Computed values

At the DFT-LDA level, δ-Y$_2$S$_3$ shows a calculated least direct gap of 1.20 eV. As measured, Y2S3 (P21/m) has a band gap of 2.58 eV (monoclinic).
According to vdW-DF-cx, elpasolite Cs$_2$AgSbCl$_6$ has a lattice constant a of 10.612 Å. In experiments on it, a = 10.713 Å (powder X-ray diffraction).
At the revPBE+D3 level, scheelite LiGdF$_4$ shows an elastic constant C33 of 142 GPa, an elastic constant C44 of 34.4 GPa and an elastic constant C66 of 23.8 GPa.
According to rev-vdW-DF2, L12 ScAl$_3$ (space group Pm-3m, cubic) has a volume of 17.1 Å³ per atom.
According to rev-vdW-DF2, hcp Cd has a longitudinal speed of sound of 2.86 km/s, a transverse speed of sound of 1.38 km/s and a Debye temperature of 163 K. When it is measured, the longitudinal speed of sound is 2780 m/s (293 K), the transverse speed of sound is 1500 m/s (from measured elastic properties) and the Debye temperature is 209 K (low-temperature value).
At the vdW-DF3-opt2 level, CrP$_4$ (space group C2/c, monoclinic) shows a net magnetic moment of 0.00 μB per atom.
According to r2SCAN0, perovskite KTaO$_3$ (remark: without LO-TO splitting) has a highest zone-center phonon frequency of 545 cm⁻¹. In the lab, KTaO3 (Pm-3m) shows a highest zone-centre phonon of 838 cm⁻¹ (cubic perovskite, 232 K, infrared reflectance).
According to r2SCAN meta-GGA, KOH (space group P2$_1$/c, monoclinic) has a volume of 13.6 Å³ per atom. As measured, it has a volume of 14.04 Å³/atom (diffraction).